{"compound": "ScB2N3", "space_group": "P6_3/mcm", "method": "rev-vdW-DF2", "remark": "without LO-TO splitting", "top zone-centre optical mode [1/cm]": 1187}
{"compound": "BeZn3O4", "space_group": "Cm", "method": "PBE", "V/N [Å³ per atom]": 10.9}
{"compound": "ZnCdGeO3", "space_group": "P4mm", "method": "LDA", "average DOS within approximately ±0.4 eV of the Fermi level [states/eV per atom]": 0.182}
{"compound": "NbW2CN2", "space_group": "P3m1", "system": "at 2 GPa", "method": "BLYP", "average DOS within approximately ±0.4 eV of the Fermi level [states/eV per atom]": 0.514}
{"compound": "rock-salt CaSe", "space_group": "Fm-3m", "method": "PBE", "density ρ [g cm⁻³]": 3.726, "mean nearest-neighbour (NN) spacing [Å]": 2.982, "unit cell dimension a [Å]": 5.965, "average Se-site bond length (6 nearest neighbors) [Å]": 2.982, "measured": "density = 3.8 g/cm³, a = 5.92 Å (cF8)"}
{"compound": "CaZrO3", "space_group": "R-3", "method": "r²SCAN", "computed band gap [eV]": 5.33}
{"compound": "wurtzite AlSb", "system": "+0.75% (0001) biaxial strain", "method": "LDA", "harmonic mean of the directional hole effective masses [m_e]": 0.214, "total energy per atom referenced to zero strain [meV/atom]": 1.180, "average in-plane stress (tensile positive) [GPa]": 0.909, "measured": "unstrained AlSb (F-43m): hole mass = 0.4 m_e"}
{"compound": "GeSi3O8", "space_group": "C2/m", "method": "PBE0", "computed band gap [eV]": 6.33}
{"compound": "CaCr2PAs", "space_group": "P3m1", "system": "at 4 GPa", "method": "r²SCAN", "net spin moment [μB/atom]": 0.05}
{"compound": "GdCo2SiC", "space_group": "Cmcm", "method": "PBE+U", "V/N [Å³ per atom]": 13.3}
{"compound": "Ag2AuSn", "space_group": "P3m1", "system": "+1.5% (0001) biaxial strain", "method": "r2SCAN+D3(BJ)", "average DOS within approximately ±0.2 eV of the Fermi level [states/eV per atom]": 0.311, "average Fermi velocity [10⁵ m/s]": 10.65}
{"compound": "Ba2PbSnO6", "space_group": "P4/mmm", "method": "PBE", "density ρ [g cm⁻³]": 7.396, "mean nearest-neighbour (NN) spacing [Å]": 2.285, "unit cell dimension a [Å]": 4.274, "lattice parameter c [Å]": 8.562, "average Pb-site bond length (6 nearest neighbors) [Å]": 2.165}
{"compound": "Mo2SSe2Te", "space_group": "P3m1", "system": "-0.8% (0001) biaxial strain", "method": "MACE-MPA-0+D3(BJ) (machine-learned potential)", "total energy per atom referenced to zero strain [meV/atom]": 1.584, "average in-plane stress (tensile positive) [GPa]": -1.588}
{"compound": "PbSi5Ge6", "space_group": "P3m1", "system": "+3% uniaxial strain along [0001]", "method": "r²SCAN", "V/N [Å³ per atom]": 23.2}
{"compound": "MgHgV3O8", "space_group": "P6_3mc", "method": "PBE+U", "V/N [Å³ per atom]": 12.2}
{"compound": "Mn2SSe", "space_group": "R-3m", "system": "(0001) biaxial strain, ε_∥ = +4.5%, ε_⊥ = 0", "method": "r²SCAN", "computed band gap [eV]": 1.93}
{"compound": "SbVAs2F2", "space_group": "P-6m2", "system": "-4.5% biaxial strain in the (0001) plane, other dimensions held", "method": "vdW-DF-cx", "computed band gap [eV]": 0.00}
{"compound": "In2GaAlO6", "space_group": "P-6m2", "method": "SevenNet-l3i5 (machine-learned potential)", "elastic stiffness coefficient c44 [GPa]": 95.68}
{"compound": "RbPb2I5", "space_group": "I4/mcm", "system": "at 2 GPa", "method": "PBE0@PBE", "computed minimum direct band gap [eV]": 3.229}
{"compound": "Ga2Al2SbPAs2", "space_group": "Aem2", "system": "-1.5% (010) biaxial strain", "method": "GFN1-xTB (tight binding)", "total energy per atom referenced to zero strain [meV/atom]": 3.739, "average in-plane stress (tensile positive) [GPa]": -1.753}
{"compound": "GaAlO3", "space_group": "R3c", "system": "(0001) biaxial strain, ε_∥ = -3%, ε_⊥ = 0", "method": "PBE+D3", "harmonic mean of the directional hole effective masses [m_e]": 1.429}
{"compound": "C11b TaNi2", "system": "at 6 GPa", "method": "EAM (force field)", "remark": "doubtful: it relaxed to a cell whose proportions differ from the given one's by over 8%", "V/N [Å³ per atom]": 12.2, "measured": "TaNi2 (I4/mmm) at ambient pressure: volume = 13.11 Å³/atom (diffraction)"}
{"compound": "anatase-type SnO2", "space_group": "I41/amd", "system": "+2.4% biaxial strain in the (001) plane", "method": "GW (G0W0@PBE)", "computed band gap [eV]": 2.91, "measured": "unstrained SnO2 (P42/mnm): band gap = 3.3 eV (powder, diffuse-reflectance absorption edge)"}
{"compound": "Na4Rh2HgSi", "space_group": "R3m", "method": "r²SCAN", "remark": "doubtful: it includes the strain energy of another functional's geometry", "formation energy from the elements [eV/atom]": 0.03}
{"compound": "Si2N2O", "space_group": "Cmc2_1", "system": "+0.5% (001) biaxial strain", "method": "PBE", "harmonic mean of the directional hole effective masses [m_e]": 2.196, "total energy per atom referenced to zero strain [meV/atom]": 0.617, "average in-plane stress (tensile positive) [GPa]": 1.724}
{"compound": "Sn2STe", "space_group": "P4/mmm", "method": "PBEsol", "remark": "without LO-TO splitting", "top zone-centre optical mode [1/cm]": 113}
{"compound": "PbNaO2", "space_group": "P4/mmm", "method": "r²SCAN", "computed band gap [eV]": 0.00}
{"compound": "SrMgHfZrO6", "space_group": "Pmm2", "system": "at 2 GPa", "method": "HSE06@PBE", "computed band gap [eV]": 4.45}
{"compound": "MgCd5S3Se3", "space_group": "P3m1", "method": "PBEsol", "computed band gap [eV]": 0.79}
{"compound": "TaVS5", "space_group": "Pm", "system": "at 6 GPa", "method": "PBE", "average DOS within approximately ±0.2 eV of the Fermi level [states/eV per atom]": 0.400, "maximum local spin moment [μB]": 0.000}
{"compound": "Mn6MoO12", "space_group": "R-3", "method": "PBE+U", "unit cell dimension a [Å]": 9.270, "lattice parameter c [Å]": 8.268}
{"compound": "CdZrO3", "space_group": "R3c", "system": "-1.5% [1-100] uniaxial strain", "method": "HSE06@PBE", "computed band gap [eV]": 4.19}